1. lanthanum iridium arsenide LaIr2As2 (P4/nmm), (110) surface plane, 8.7 Å thick film: PBE surface energy 0.92 J/m²
2. Al4BAs5 (Cm), neutral missing As atom (site 3 of 5), 30-atom supercell: r2SCAN computed gap between the highest occupied and lowest unoccupied levels 0.000 eV
3. MgSc2Ga2 (P4/mbm), Al substituting for Mg, 1 in 6: PBEsol DOS within ~0.4 eV of EF 0.657 states/eV per atom
4. CdNiO2 (R-3m): PBEsol largest local spin magnetic moment μ_spin 1.499 Bohr magnetons
5. MnFe (P4/mmm), (101) surface, 11.9 Å film: PBEsol (remark: doubtful) surface energy 2.93 J/m²
6. niobium tungsten vanadium oxide Nb2WVO8 (Cmm2), (010) surface plane, 3.4 Å thick film: HSE03 (remark: not the ground state) computed band gap 0.00 eV
7. In3As2Sb (P3m1), (11-20) surface plane, 4.4 Å thick film: PBEsol surface energy 0.40 J/m²
8. ordered Ga1.5Al0.5O3 (Cm), neutral missing O atom (site 1 of 6), 30-atom supercell: HSE06@PBE computed largest energy gap near the Fermi level 3.808 eV, computed gap between the highest occupied and lowest unoccupied levels 3.808 eV; vs expt.: Ga1.5Al0.5O3 (alloy, monoclinic beta, C2/m): band gap 5.15 eV (film, XPS energy loss onset)
9. intermetallic NiAgCu2 (I-4m2), (100) surface plane, 7.4 Å thick film: MACE-MPA-0 (machine-learned potential) surface energy 1.24 J/m²
10. Si2CGe (R3m), neutral missing C atom, 28-atom supercell: r2SCAN mean outward relaxation of the nearest neighbours around the defect -0.248 Å, largest host-atom relaxation distance 1.483 Å
11. tungsten titanium carbide WTiC2 (R-3m), (11-20) surface plane, 7.6 Å thick film: PET-OMat-S (machine-learned potential) surface energy 2.63 J/m²
12. gallium phosphide GaP (R-3m): LDA computed band gap 0.66 eV; vs expt.: GaP (zinc blende, F-43m): band gap 2.26 eV (indirect)
13. FePtNi (P3m1): SevenNet-l3i5 (machine-learned potential) E_form 0.14 eV per atom
14. BN (P-6m2), neutral missing B atom (site 1 of 2), 48-atom supercell: rev-vdW-DF2 total magnetization of the cell 2.999 Bohr magnetons, largest local spin magnetic moment μ_spin 0.553 Bohr magnetons
15. CO2, (0001) film, approximately 8 Å thick, with S on the outermost O sites: PBEsol ionization potential (IP) 6.09 eV
16. Fe3Co2 (R-3m), (0001) surface, 4.1 Å film: PBE (remark: doubtful) DOS within ~0.2 eV of EF 0.685 states/eV per atom, spin polarization near the Fermi level -56.19 %
17. HfMoN2 (P-6m2), neutral N vacancy, 36-atom cell, from the pure elements: r2SCAN formation enthalpy 0.84 eV
18. Ti2HfCN2 (I4/mmm), neutral H at an interstitial site, 30-atom supercell: SCAN DOS within ~0.4 eV of EF 0.341 states/eV per atom
19. Pt2SeTe3 (Cm), (010) surface, 4.0 Å film: PBEsol DOS within ~0.2 eV of EF 0.669 states/eV per atom
20. chalcopyrite MgSiAs2 (I-42d), (110) surface plane, 8.4 Å thick film: r2SCAN EA 4.33 eV
21. intermetallic TaWMo2 (Fm-3m), Fe atom occupying a Mo lattice site, 1 in every 16 substituted: PBEsol substitutional energy 0.51 eV
22. B6N3AsP2 (P31m), (10-10) surface, 13.0 Å film: PBE ionization potential (IP) 4.15 eV
23. indium gallium aluminum nitride InGa4AlN6 (P3m1), neutral native Ga interstitial, 36-atom supercell, referenced to the pure elements: PBE+D3 (remark: doubtful: it includes the strain energy of another functional's geometry) formation enthalpy 5.34 eV
24. PbSiGe2 (Pmn21), (100) surface, 10.5 Å film: r2SCAN+SOC vacuum work function 4.70 eV